{"formula": "Pt2Cu3", "sg": "R-3m", "case": "-2.4% biaxial strain in the (0001) plane", "xc": "SevenNet-l3i5 (machine-learned potential)", "volume [Å³/atom]": 13.3}
{"formula": "BaPdO3", "sg": "P6_322", "xc": "SG4", "volume [Å³/atom]": 16.7}
{"formula": "Ti2PtPdGa2", "sg": "P-6m2", "case": "under 12 GPa", "xc": "HSE06", "volume [Å³/atom]": 14.2}
{"formula": "Heusler Ru2MnGa", "xc": "rev-vdW-DF2", "remark": "not the ground state", "volume [Å³/atom]": 13.2}
{"formula": "CuAl", "sg": "Pm-3m", "case": "(001) in-plane biaxial strain of +1.6%", "xc": "r²SCAN", "volume [Å³/atom]": 12.9, "lab value": "unstrained CuAl (C2/m): volume = 14.03 Å³/atom (diffraction)"}
{"formula": "FrMnBr2Cl", "sg": "Cmcm", "xc": "HSE06", "remark": "not the ground state", "volume [Å³/atom]": 34.2}
{"formula": "BaSr3H4N4", "sg": "Imm2", "xc": "PBEsol", "volume [Å³/atom]": 15.4}
{"formula": "LaYO4", "sg": "Cm", "xc": "LC-ωPBE+SOC", "volume [Å³/atom]": 14.0}
{"formula": "TiRu2Pt2Al3", "sg": "P4mm", "xc": "r2SCAN-L", "volume [Å³/atom]": 14.2}
{"formula": "Ba2AlNbO6", "sg": "Fm-3m", "xc": "r²SCAN", "volume [Å³/atom]": 12.7}
{"formula": "MgHgTh2N4", "sg": "Pmm2", "xc": "PBEsol", "volume [Å³/atom]": 15.9}
{"formula": "Co4Ni2Al3In3", "sg": "I4/mmm", "xc": "PBEsol", "volume [Å³/atom]": 13.2}